First-principles data

We ran r2SCAN meta-GGA on Ti3IrPt2Si3 in P3m1, trigonal and found that its E_f is -0.6 eV per atom.
We ran DFT (PBEsol) on KFeSe2 in C2/c, monoclinic (+0.75% biaxial strain in the (001) plane) (remark: doubtful: the gap is so narrow that the bands may be inverted) and found that its m_h* (harmonic average over directions) is 0.960 m_0.
We ran DFT (PBEsol) on BaIrGeO6 in P312 (remark: doubtful) and found that its volume per atom is 14 Å³/atom.
As measured, Ca3GeO (Imma) has a band gap of 0.8 eV (powder, diffuse reflectance). We ran HSE06 hybrid DFT on Ca3GeO in Imma, orthorhombic and found that its calculated lowest direct band-gap energy E_dir is 0.618 eV.
In the lab, C8H12O4 (P-1) at ambient pressure shows a volume of 8.54 Å³/atom (298 K, diffraction). We ran r2SCAN+D3(BJ)-ATM on C8H12O4 in P-1, triclinic (at 6 GPa) and found that its volume per atom is 7 Å³/atom.
In experiments on Ag3AsO4 (P-43n) at ambient pressure, the density is 6.657 g/cm³. In experiments on Ag3AsO4 (cubic (H2_1), P-43n) at ambient pressure, a = 6.12 Å. We ran r2SCAN meta-GGA on Ag3AsO4 in P-43n (at 4 GPa) and found that its a-axis length is 6.061 Å, its mass density is 6.899 g/cm³, its average nearest-neighbor distance is 1.940 Å, its shortest O nearest-neighbour distance is 1.705 Å, its maximum distance from O to its first-shell neighbors is 1.705 Å and its ΔV/V is -4.016 %.
We ran r2SCAN meta-GGA on ScZrP2 in R-3m, rhombohedral (+2.4% uniaxial strain along [0001]) and found that its DOS within ~0.2 eV of E_F is 0.377 states/eV per atom, its Fermi velocity averaged over the Fermi surface is 6.371 10⁵ m/s, its ΔE vs. the undeformed cell is 4.781 meV per atom and its uniaxial stress (+ tensile, − compressive) is 3.542 GPa.
We ran EAM (force field) on Co5Al in P-62m, hexagonal (-2% biaxial strain in the (0001) plane) and found that its volume per atom is 10 Å³/atom.
We ran MACE-MPA-0 (machine-learned potential) on Cu4Zr2Te5S in Cm, monoclinic and found that its volume per atom is 25 Å³/atom.
When BaCeAuTe3 in Cmcm, orthorhombic is calculated with HSE06 hybrid DFT, the net magnetization is 0.2 Bohr magnetons per atom.
When V3IrRh in Cmmm, orthorhombic is calculated with optB88-vdW, the DOS within ~0.4 eV of E_F is 1.037 states/eV per atom.
We ran SCAN+rVV10 on TlNiScF6 in P312 and found that its net magnetization is 0.2 Bohr magnetons per atom.
When Ba3Au2Zn2P4 in P-3m1 (-2% biaxial strain in the (0001) plane) is calculated with r2SCAN meta-GGA, the volume per atom is 24 Å³/atom.
We ran rev-vdW-DF2 on ScBN2 in P21/m and found that its calculated VBM–CBM gap is 0.0 eV.
When MgGa2SiAs4 in Aem2, orthorhombic is calculated with DFT (PBEsol), the volume per atom is 23 Å³/atom.
When Mg4Ta2Pd3Pt3 in P4/mmm, tetragonal is calculated with HSE06 hybrid DFT, the bulk modulus is 142 GPa.